DFT results

According to PET-OMAD-S (machine-learned potential), BAl6N6As (R3m) has a cell volume per atom of 11.2 Å^3/atom.
At the PBEsol level, ZnV2O6 (C2) (+1.5% biaxial strain in the (100) plane) shows a cell volume per atom of 13.8 Å^3/atom.
At the r2SCAN+D3(BJ) level, ZrPt₂S₃Se₃ (P3m1, trigonal) shows a cell volume per atom of 21.0 Å^3/atom.
At the MACE-MPA-0 (machine-learned potential) level, Mg₂Hf₄CN (P-3m1, trigonal) shows a cell volume per atom of 17.5 Å^3/atom.
According to r2SCAN+D3(BJ), 3R-tantalum(IV) sulfide (uniaxially strained by -1% along [0001]) has a cell volume per atom of 19.2 Å^3/atom. In the lab, unstrained TaS2 (Fmm2) shows a volume of 35.06 Å³/atom (diffraction).
According to PBEsol, Hf₂CuNi₃Al₂ (P-4m2, tetragonal) has a cell volume per atom of 13.8 Å^3/atom.
At the PET-OMAD-S (machine-learned potential) level, SiC (I212121) (-1% biaxial strain in the (001) plane) shows a cell volume per atom of 10.8 Å^3/atom. Experimentally, unstrained SiC (R3m) has a volume of 10.36 Å³/atom (diffraction).
According to PBEsol, Mg₃Y₆Cu₂Ni (Cmmm, orthorhombic) (-0.5% (010) biaxial strain) has a cell volume per atom of 23.1 Å^3/atom.
According to PBEsol, AgAl₃As₂Se₂ (P-4m2, tetragonal) has a cell volume per atom of 23.5 Å^3/atom.
At the optB86b-vdW level, Hf2TaNbC4 (P2/m) shows a cell volume per atom of 11.8 Å^3/atom.
At the AFQMC level, ZnTe (zinc telluride) (F-43m, cubic) shows a cell volume per atom of 28.2 Å^3/atom. As measured, it has a volume of 28.22 Å³/atom (diffraction).
At the PBEsol+D3(BJ) level, B₄PAs₂Sb (Pmm2, orthorhombic) shows a cell volume per atom of 13.7 Å^3/atom.
According to PET-MAD-S 1.6 (machine-learned potential), MgYZnGa (F-43m, cubic) has a cell volume per atom of 20.0 Å^3/atom.
At the SG4 level, Rb₃CuI₂ (Immm, orthorhombic) shows a cell volume per atom of 48.1 Å^3/atom.
According to PET-OMat-S (machine-learned potential), Mo₂Ni (I4/mcm, tetragonal) has a cell volume per atom of 14.1 Å^3/atom.
At the HSE06 level, GdCuO₂ (R-3m, rhombohedral) shows a cell volume per atom of 16.1 Å^3/atom.
According to SevenNet-0+D3(BJ) (machine-learned potential), ThCdNAs (R-3m, rhombohedral) has a cell volume per atom of 20.4 Å^3/atom.
At the MACE-MPA-0 (machine-learned potential) level, MoIr₅ (Cmmm, orthorhombic) shows a cell volume per atom of 14.6 Å^3/atom.
At the LDA level, TaGe₂ (tantalum digermanide) (Fddd, orthorhombic) shows a cell volume per atom of 15.6 Å^3/atom. Measurements on TaGe2 (P6222) find a volume of 15.79 Å³/atom (diffraction).
According to PBEsol, NaAgCl2 (P-4m2) has a cell volume per atom of 27.1 Å^3/atom.
At the Stillinger-Weber (force field) level, ordered Cd₀.₂₅Zn₀.₇₅Se₀.₂₅Te₀.₇₅ (Amm2, orthorhombic) shows a cell volume per atom of 28.2 Å^3/atom.
At the PBEsol level, CdBe₃Se₃Te (R3m, rhombohedral) shows a cell volume per atom of 20.8 Å^3/atom.
At the LDA level, LaCuAs (P-6m2, hexagonal) shows a cell volume per atom of 20.3 Å^3/atom.
At the rVV10 level, MoTeS₄ (P2/m, monoclinic) (+1% (100) biaxial strain) (remark: doubtful: it relaxed to a cell whose proportions differ from the given one's by over 8%) shows a cell volume per atom of 23.0 Å^3/atom.
At the LDA level, KHf₂N₃ (P-3m1, trigonal) shows a cell volume per atom of 13.3 Å^3/atom.
According to PBEsol, Ti2Cu (Fmmm) has a cell volume per atom of 14.8 Å^3/atom.
According to r2SCAN0, BeMgSn₂As₄ (I-42m, tetragonal) has a cell volume per atom of 24.3 Å^3/atom.
According to r2SCAN+D3(BJ), TiReS2Te2 (P3m1) has a cell volume per atom of 22.3 Å^3/atom.
At the r2SCAN level, LuBiO₂ (R-3m, rhombohedral) shows a cell volume per atom of 17.6 Å^3/atom.
At the r2SCAN+SOC level, Mo₂RuRh₃Si₂ (I4mm, tetragonal) shows a cell volume per atom of 13.5 Å^3/atom.
According to LDA, Sc₂S₂Se (R-3m, rhombohedral) has a cell volume per atom of 21.0 Å^3/atom.
According to SevenNet-l3i5 (machine-learned potential), tetrataenite (NiFe) (+0.5% (110) biaxial strain) has a cell volume per atom of 11.3 Å^3/atom. Measurements on unstrained NiFe (P4/mmm) find a volume of 11.49 Å³/atom (diffraction).